Calculated properties

Task: estimate the evGW0 result for monoclinic MgBeSiO4 (Pc).
Answer: calculated E_gap 8.88 eV

Q: What does r²SCAN give for rhombohedral CuW2O6 (R32)?
A: The E_form is -1.94 eV atom⁻¹.

Q: What does r²SCAN give for cubic Nb6NiAl (Pm-3)?
A: The K0 is 179 GPa.

Task: estimate the r2SCAN+rVV10 result for monoclinic SbB3O6 (C2).
Answer: E_form -2.32 eV atom⁻¹

Task: estimate the r2SCAN+rVV10 result for Sn2OS3 (P21/m).
Answer: volumetric mass density 4.53 g/cc, energy above the lowest-energy combination of other phases 88 meV per atom and cohesion energy 3.96 eV atom⁻¹

Task: estimate the PBEsol result for a (110)-oriented tetragonal Mo7ReSi16 surface (P4/mmm).
Answer: surface energy per unit area 2.30 J/m^2

Task: estimate the r²SCAN result for orthorhombic NaPb3PmO5 (Pmma).
Answer: E_form -1.82 eV atom⁻¹

Task: estimate the r2SCAN+rVV10 result for Zn3HfPN5 (Cc).
Answer: E_form -0.75 eV atom⁻¹

Task: estimate the r²SCAN result for MgFe2Ir4Al (P4/mmm).
Answer: E_form -0.49 eV atom⁻¹

Q: What does r²SCAN give for rhombohedral CaTc(BO3)2 (R-3)?
A: The highest magnetic moment on any atom is 1.78 μ_B, the Js is 0.00 T and the energy change from FM to the most stable non-FM ordering is -1 meV per magnetic atom.

Q: What does r²SCAN give for cubic Nb3Mo (Fm-3m)?
A: The K0 is 197 GPa.
As measured, Nb0.75Mo0.25 (alloy, Im-3m) has a bulk modulus of 188.8 GPa (298 K, ultrasonic pulse superposition).

Task: estimate the r2SCAN+U result for a (10-10)-oriented hexagonal ZnMn4O5 surface (P63mc).
Answer: surface energy per unit area 1.03 J/m^2

Q: What does r2SCAN+rVV10 give for ScInHfS5 (Cm)?
A: The calculated minimum direct energy gap is 2.04 eV.

Q: What does r²SCAN give for half-Heusler MgNiSb?
A: The V/N is 18.3 Å³/atom.

Q: What does r²SCAN give for tetragonal Mn5Si3N8 (P-4)?
A: The E_form is -0.87 eV atom⁻¹.

Q: What does r2SCAN+rVV10 give for monoclinic Ga3Br5 (Cc)?
A: The E_form is -0.75 eV atom⁻¹.

Q: What does r²SCAN give for tetragonal Ca3RuInP4 (P-4m2)?
A: The total magnetic moment per atom is 0.00 μB/atom.

Task: estimate the r²SCAN result for monoclinic Mg3Fe13V8O32 (C2/m).
Answer: E_form -2.16 eV atom⁻¹

Task: estimate the r²SCAN result for orthorhombic ordered Ba0.5Ca0.5S (Pmmn).
Answer: V/N 28.1 Å³/atom

Q: What does r2SCAN+U give for triclinic MgFe2(CO3)4 (P-1)?
A: The highest magnetic moment on any atom is 4.02 μ_B, the Js is 0.00 T and the energy change from FM to the most stable non-FM ordering is -7 meV per magnetic atom.

Task: estimate the r²SCAN result for monoclinic SrCaAgF5 (P21/c).
Answer: E_form -3.41 eV atom⁻¹

Task: estimate the r2SCAN0 result for monoclinic BPO4 (Pc).
Answer: V/N 10.3 Å³/atom
When BPO4 (P3121) is measured, the volume is 9.48 Å³/atom (diffraction).

Task: estimate the r²SCAN result for Mg4Co5Ru3 (P-6m2).
Answer: V/N 14.2 Å³/atom

Q: What does r2SCAN+U give for a (01-12)-oriented rhombohedral Mg4NiMn3O8 surface (R-3m)?
A: The surface energy per unit area is 0.94 J/m^2.

Q: What does r2SCANh give for monoclinic CuO (C2/c)?
A: The calculated E_gap is 2.40 eV.

Q: What does r2SCAN+U give for Li3MnNb3O7 (P3m1)?
A: The calculated minimum direct energy gap is 1.22 eV.

Task: estimate the r²SCAN result for Bi3O2SeSCl (I4mm).
Answer: total magnetic moment per atom 0.00 μB/atom

Q: What does r2SCAN+U give for AgNi4O5 (C2/m)?
A: The shear modulus G is 79 GPa and the Young's modulus of elasticity is 208 GPa.

Q: What does r²SCAN give for KCN (R3m)?
A: The E_form is -0.35 eV atom⁻¹.
As measured, KCN (Fm-3m) has a formation enthalpy of -26.9 kcal/mol (298 K).

Q: What does r²SCAN give for cubic Fe2AlS4 (Fd-3m)?
A: The volumetric mass density is 3.49 g/cc, the energy above the lowest-energy combination of other phases is 74 meV per atom, the cohesion energy is 4.26 eV atom⁻¹ and the N(EF) is 0.65 per eV per atom.

Q: What does r²SCAN give for orthorhombic BaBiCuF7 (Pna21)?
A: The total magnetic moment per atom is 0.00 μB/atom.

Task: estimate the r²SCAN result for a (10-10)-oriented trigonal K5BaNb6O18 surface (P-3m1).
Answer: surface energy per unit area 0.94 J/m^2